Computed values

* intermetallic Ni<sub>2</sub>CuAl(110) surface [#47], 6.2 Å film: WC electronic density of states near the Fermi level (within about 0.2 eV) 0.421 states/eV per atom
* intermetallic Hf<sub>3</sub>RuPd<sub>2</sub>(110) surface [#123], 4.5 Å film: r2SCAN+SOC electronic density of states near the Fermi level (within about 0.2 eV) 0.742 states/eV per atom
* intermetallic NiCuZnAl [#99]: r2SCAN+rVV10 electronic density of states near the Fermi level (within about 0.2 eV) 0.328 states/eV per atom, average v<sub>F</sub> 8.290 10⁵ m/s
* intermetallic HfCu<sub>4</sub>Zn<sub>4</sub>(100) surface [#139], 16.8 Å film: r2SCAN+rVV10+SOC electronic density of states near the Fermi level (within about 0.2 eV) 0.341 states/eV per atom
* intermetallic UHg<sub>2</sub>(11-20) surface [#191], 5.1 Å film: optB86b-vdW+SOC (remark: doubtful: differences from other cells or methods may come from unequal k-meshes, smearings or other settings) electronic density of states near the Fermi level (within about 0.2 eV) 2.212 states/eV per atom, largest atomic spin magnetic moment 2.788 μ_B, maximum absolute local orbital moment 1.810 μ_B
* iron lead oxide (FePbO<sub>3</sub>) [#148]: OFR2 electronic density of states near the Fermi level (within about 0.2 eV) 0.471 states/eV per atom, near-E<sub>F</sub> spin polarization -100 %, largest atomic spin magnetic moment 1.617 μ_B; vs measured: FePbO3 (charge-ordered orthorhombic perovskite superstructure, Cmcm): ordered moment 3.8 μB (for Fe, 2 K, neutron powder diffraction)
* NbNiSn [F-43m], (110) surface, 12.6 Å film: r2SCAN+rVV10 electronic density of states near the Fermi level (within about 0.2 eV) 0.584 states/eV per atom
* intermetallic Sc<sub>2</sub>Au<sub>4</sub>ZnGa [#166]: PBEsol electronic density of states near the Fermi level (within about 0.2 eV) 0.462 states/eV per atom, VRH shear modulus G 17.75 GPa, E<sub>Hill</sub> 50.85 GPa, stiffness matrix element C11 161.1 GPa, stiffness matrix element C12 114.0 GPa, stiffness matrix element C13 102.7 GPa